Simulation summary

Y3Mg3NiPt2 in P-62m was studied in DFT-r2SCAN, where its imaginary part of the interband dielectric function at 0.5 eV equals 81, its imaginary part of the interband dielectric function at 0.75 eV equals 56, its imaginary part of the interband dielectric function at 1 eV equals 40, its imaginary part of the interband dielectric function at 1.25 eV equals 24, its imaginary part of the interband dielectric function at 1.5 eV equals 16 and its imaginary part of the interband dielectric function at 2 eV equals 21.
monoclinic UPb3Li2Se6 in No. 12 was studied in r2SCAN+rVV10, where its energy above the hull (EAH) equals 24 meV/atom, its cohesive energy per atom equals 3.96 eV/atom, its theoretical density equals 7.15 g/cm3 and its formation energy E_f calculated with spin–orbit coupling (SOC) equals -1.003 eV/atom.
trigonal NpRhYO6 in No. 163 was studied in DFT-r2SCAN, where its net magnetization equals 0.11 μB/atom.
Within r2SCAN+rVV10, trigonal BiMg2CaAs in No. 156 is found to have a G-modulus of 32.2 GPa, an E of 78.5 GPa, a Poisson's ratio of 0.22, a theoretical density of 4.71 g/cm3, an inverse volume compressibility of 46.8 GPa and a Ranganathan–Ostoja-Starzewski anisotropy index of 0.07.
Within r2SCAN+rVV10 shifted to the HSE06 gap, trigonal PuInCdCl6 in No. 163 is found to have a direct-transition absorption onset at α = 1 × 10⁴ cm⁻¹ of 3.28 eV, a computed absorption onset relative to the band gap of 0.20 eV, a direct-transition absorption onset at α = 10 × 10⁴ cm⁻¹ of 5.48 eV, a coefficient of direct absorption for 589 nm light of 0.00 per μm and an ideal solar cell efficiency for a 0.5 μm thick absorber with direct absorption only of 1.2 %.
orthorhombic Fe4Cr in No. 69 was studied in DFT-r2SCAN, where its orbital-resolved DOS at EF for Cr 3d (eV⁻¹ per Cr atom) equals 0.94 and its orbital-resolved DOS at EF for Fe 3d (eV⁻¹ per Fe atom) equals 0.50.
trigonal PaK3Si2O8 in No. 164 was studied in DFT-r2SCAN, where its computed VBM–CBM gap equals 2.76 eV.
orthorhombic Cu5Pt6Cr in No. 71 was studied in DFT-r2SCAN, where its single-crystal elastic constant C11 equals 296 GPa, its single-crystal elastic constant C12 equals 184 GPa, its single-crystal elastic constant C13 equals 182 GPa, its single-crystal elastic constant C22 equals 242 GPa, its single-crystal elastic constant C23 equals 179 GPa and its single-crystal elastic constant C33 equals 301 GPa.
Within r2SCAN+rVV10, monoclinic PaCs5S5 in No. 5 is found to have a Vzz(Pa) of 56.9 ×10²¹ V/m² and a (Vxx − Vyy)/Vzz at the Pa site of 0.08.
Within DFT-r2SCAN, tetragonal Mo2ScY in No. 99 is found to have a nearest-neighbour spacing d(Mo–Mo) of 2.67 angstrom, a nearest-neighbour Sc–Mo distance of 2.89 angstrom and a nearest-neighbour Y–Mo distance of 3.08 angstrom.
monoclinic Hg5CsCl11 in No. 12 was studied in r2SCAN+rVV10, where its b-axis hole effective mass equals 2.3 m0, its hole eff. mass (4° from a) equals 4.4 m0 and its hole effective mass mh* at 4° from the (001) normal equals 13 m0.
cubic Pb2Hg4O19N6 in No. 227 was studied in DFT-r2SCAN, where its average electron effective mass equals 0.52 m0.
Within DFT-r2SCAN, PtAu2Zn8 in C2/m is found to have an energy width ΔE of the hyperbolic window of 0.00 eV and an average imaginary part of the interband relative permittivity (800–2500 nm) of 40.
Within r2SCAN+rVV10 shifted to the HSE06 gap, tetragonal Sr4GeTe5 in No. 79 is found to have a computed absorption onset relative to the band gap of 0.40 eV, a direct-transition absorption onset at α = 10 × 10⁴ cm⁻¹ of 2.97 eV, a coefficient of direct absorption for 589 nm light of 0.00 per μm and an ideal solar cell efficiency for a 0.5 μm thick absorber with direct absorption only of 5.1 %.
tetragonal Pd5LaCaSb2 in No. 123 was studied in DFT-r2SCAN, where its Vzz(Ca) equals 1.29 ×10²¹ V/m², its (Vxx − Vyy)/Vzz at the Ca site equals 0.00, its magnitude of CQ(Ca) equals 1.28 MHz, its highest NQR transition frequency for Ca equals 0.273 MHz, its Vzz(La) equals -3.89 ×10²¹ V/m² and its (Vxx − Vyy)/Vzz at the La site equals 0.00.
Within DFT-r2SCAN, orthorhombic Cu5Sb in No. 65 is found to have an ε1 at 633 nm of -7.3 and a dielectric loss factor ε″ at 633 nm wavelength of 12.
orthorhombic Np2KSe6 in No. 71 was studied in r2SCAN+rVV10, where its imaginary part of the interband dielectric function at 3 eV equals 3.7 and its imaginary part of the interband dielectric function at 5 eV equals 6.1.
tetragonal RhCeC2 in No. 78 was studied in DFT-r2SCAN, where its spontaneous magnetization equals 0.20 T and its spin polarization at EF equals 74 %.
Within DFT-r2SCAN, orthorhombic AlNb3N in No. 63 is found to have a per-atom electron population of the occupied Nb(4d) states of 4.0, a centre of gravity of the occupied Nb 4d states with respect to the Fermi energy of -2.65 eV, a per-atom electron population of the occupied Al(3p) states of 2.2, a centre of gravity of the occupied Al 3p states with respect to the Fermi energy of -2.80 eV, a per-atom electron population of the occupied N(2p) states of 4.0 and a centre of gravity of the occupied N 2p states with respect to the Fermi energy of -6.04 eV.
Within r2SCAN+rVV10, tetragonal Sn5Se4S in No. 139 is found to have an E_form of -0.43 eV/atom.
Within r2SCAN+rVV10, monoclinic AlIn2LaS6 in No. 15 is found to have a volume of 24.9 Å^3/atom.
Within r2SCAN+rVV10 shifted to the HSE06 gap, Sr3Po2Se in P-3m1 is found to have a computed absorption onset relative to the band gap of 0.47 eV, a direct-transition absorption onset at α = 10 × 10⁴ cm⁻¹ of 2.98 eV, a coefficient of direct absorption for 589 nm light of 0.00 per μm and an ideal solar cell efficiency for a 0.5 μm thick absorber with direct absorption only of 8.8 %.
Within DFT-r2SCAN, orthorhombic Co2P is found to have a compression modulus of 205 GPa.
Measurements on HgCsCl3 (Pm-3m) find a volume of 32.20 Å³/atom (diffraction). Within r2SCAN+rVV10, cubic HgCsCl3 in No. 221 is found to have a volume of 29.5 Å^3/atom.
As measured, CoSO4 (Pnma) has a Néel temperature of 12 K. As measured, CoSO4 (phase not stated) has a Curie-Weiss temperature of -45 K (Curie-Weiss fit to paramagnetic susceptibility). CoSO4 in I-4 was studied in r2SCAN+U, where its Neel temperature equals 3.0 K, its mean-field transition temperature TMF equals 4.2 K, its Curie-Weiss temperature θCW equals -6.6 K, its magnon bandwidth W equals 0.93 meV, its maximum magnon velocity v_max equals 0.51 km s⁻¹ and its lowest magnon velocity equals 0.26 km s⁻¹.
Within DFT-r2SCAN, hexagonal InAu2Y in No. 194 is found to have a DOS(EF) (with SOC) of 0.46 per eV per atom.
Within r2SCAN+rVV10 shifted to the HSE06 gap, monoclinic Mg3Rb2Br8 in No. 12 is found to have a long-wavelength refractive index of 1.71, an optical dielectric constant of 2.93, a refractive index n (λ = 589 nm) of 1.74, a double refraction at long wavelengths of 0.004, an optical anisotropy Δn (589 nm) of 0.004 and an Abbe number Vd of 38.
tetragonal AuCsC2 in No. 123 was studied in DFT-r2SCAN, where its Bader partial charge averaged over Cs sites equals 0.85 e, its Bader partial charge averaged over Au sites equals 0.12 e and its Bader partial charge averaged over C sites equals -0.48 e.
Within DFT-r2SCAN, Mg16Al12S in R3m is found to have a per-atom electron population of the occupied Al(3p) states of 3.0, a centre of gravity of the occupied Al 3p states with respect to the Fermi energy of -3.12 eV, a per-atom electron population of the occupied S(3p) states of 5.1 and a centre of gravity of the occupied S 3p states with respect to the Fermi energy of -3.46 eV.
Experiment gives NaSi3BO8 (P-1) a refractive index of 1.554 (at 589 nm, least principal value, immersion on a universal stage in white light). reedmergnerite (NaSi3BO8) was studied in r2SCAN shifted to the HSE06 gap, where its long-wavelength refractive index equals 1.55, its optical dielectric constant equals 2.40, its refractive index n (λ = 589 nm) equals 1.56, its double refraction at long wavelengths equals 0.006, its optical anisotropy Δn (589 nm) equals 0.006 and its Abbe number Vd equals 91.
orthorhombic Ti3AsN in No. 63 was studied in DFT-r2SCAN, where its DOS at EF equals 0.44 per eV per atom.
Within DFT-r2SCAN, tetragonal Ga3In4Ba2Ge in No. 115 is found to have a DOS at EF of 0.22 per eV per atom.